DFT results

Compound  Symmetry  Case  experiment  Method  Mean atomic volume [Å3/atom]
TaNb2ReS8  P2/m  -  -  optB88-vdW  19.5
Sn₃Si₅C₄Ge₄  #156  at 5 GPa  -  DFT (PBEsol)  16.7
Ga2NSb  P3m1  -  -  revPBE+D3(BJ)  19.0
Mg₃Zn₄O₇  #160  R3m order with 29% unlike pairs  -  DFT (PBEsol)  11.9
zinc-blende ZnSe  #216  -  volume = 22.55 Å³/atom (diffraction)  PET-MAD-S 1.6 (machine-learned potential)  22.7
InGaScAlO6  Cm  -  -  MACE-MPA-0 (machine-learned potential)  12.2
CsLiCdF₄  #123  -  -  MACE-MPA-0 (machine-learned potential)  21.6
rock-salt lead selenide  -  -  volume = 28.67 Å³/atom (298 K, diffraction)  r2SCAN meta-GGA  29.5